Crystal, Space group, Theory, Shear modulus μ [GPa], Young's modulus E [GPa], expt.
CoAcO3, "Pm-3m, #221", r2SCAN, 106, 264, -
ZnBe2O3, "Imm2, #44", r2SCAN, 109, 276, -
diamond cubic elemental silicon, -, r2SCAN, 69, 166, "shear modulus 66.6 GPa (isotropic aggregate from single-crystal elastic constants), Young's modulus 160 GPa (roughly)"
Zr3Al5Sn2, "Cmmm, #65", r2SCAN, 73, 177, -